Mg4ZrNbFe2Rh8 (I4/mmm) / PBEsol / volume 14.6 Å³/atom
ZrPdGe (Pnma, orthorhombic) / PET-OMAD-S (machine-learned potential) / volume 16.7 Å³/atom
Cs2Au2SeS5 (C2, monoclinic) / PBEsol / volume 28.0 Å³/atom
TiNbMo14 (Cmmm, orthorhombic), uniaxial strain ε = +1.5% along [001] / PBEsol / volume 15.5 Å³/atom
Hf3Zr6Ti3Fe2Se4 (P31m, trigonal) / HSE06 / volume 18.2 Å³/atom
defect chalcopyrite MnGa2Se4, uniaxial strain ε = +0.5% along [001] / r²SCAN / volume 25.2 Å³/atom [lab value: unstrained MnGa2Se4 (I-4): volume 24.76 Å³/atom (diffraction)]
AcAgSeO6 (P312) / LAK / volume 14.4 Å³/atom
Ti5Ni3 (P4/mmm), -1.2% biaxial strain in the (001) plane / SevenNet-0 (machine-learned potential) / volume 14.0 Å³/atom
PtAu5 (P-62m, hexagonal), uniaxial strain ε = -2% along [1-100] / EAM (force field) / volume 17.4 Å³/atom
SnGe2SiSe8 (P-4, tetragonal) / r²SCAN / volume 28.8 Å³/atom
Sc4CoAu2Ga (R-3m, rhombohedral) / HSE06 / volume 18.3 Å³/atom
simple hexagonal Si (P6/mmm), started as P6/mmm / HSE12 / volume 14.6 Å³/atom [lab value: Si (Fd-3m): volume 20.02 Å³/atom (298 K, diffraction)]
La3LuIn4 (P4/mmm, tetragonal) / PET-OMat-S (machine-learned potential) / volume 29.6 Å³/atom
CuAgSbO3 (Pc, monoclinic), 10 GPa / r²SCAN / volume 12.1 Å³/atom
bcc Y (Im-3m, cubic), 2 GPa / HSE06 / volume 32.7 Å³/atom [lab value: Y (P63/mmc) at ambient pressure: volume 33.18 Å³/atom (diffraction)]
BaLa4Y4 (I4/mmm) / PBEsol / volume 34.1 Å³/atom
Ag3Te6BrCl2 (P1, triclinic) / HSE06 / volume 30.2 Å³/atom
TaW7 (Immm) / PBEsol / volume 15.9 Å³/atom
SrCaAgN (Cmcm) / r²SCAN / volume 22.3 Å³/atom
V2TiSi2C5 (P3m1), -0.5% biaxial strain in the (0001) plane / mBEEF / volume 11.2 Å³/atom
SbF3 (P63/mmc, hexagonal) / r²SCAN / volume 12.1 Å³/atom [lab value: SbF3 (Ama2): volume 16.76 Å³/atom (diffraction)]
FeGaAl (I4mm) / PET-OMat-S (machine-learned potential) / volume 13.0 Å³/atom
Ca4Se3 (R-3m, rhombohedral), (11-20) in-plane biaxial strain of +0.5% / PET-OMAD-S (machine-learned potential) / volume 28.3 Å³/atom
Pt2GeSn (Pmma, orthorhombic) / PBEsol / volume 18.6 Å³/atom
Co3Pd5 (P4/mmm), -3% biaxial strain in the (001) plane / MEAM (force field) / volume 13.0 Å³/atom
Pb3CdS4 (P4/mmm, tetragonal) / r²SCAN / volume 25.3 Å³/atom
Pb4V3O10 (I4/mmm, tetragonal) / r²SCAN / volume 12.5 Å³/atom
BaVMnP2 (I-4m2, tetragonal) / MACE-MPA-0 (machine-learned potential) / volume 19.9 Å³/atom
CdTe (P6422, hexagonal) / HSE06 / volume 31.4 Å³/atom [lab value: CdTe (F-43m): volume 34.01 Å³/atom (diffraction)]
Ni2CuIn2 (P-3m1, trigonal), (0001) in-plane biaxial strain of -1.5% / r²SCAN / volume 15.5 Å³/atom
ThCr2Si2-type BaRh2As2 (I4/mmm, tetragonal) / WC / volume 21.0 Å³/atom
Cs6H2ClF3 (Cm, monoclinic) / SevenNet-0 (machine-learned potential) / volume 34.0 Å³/atom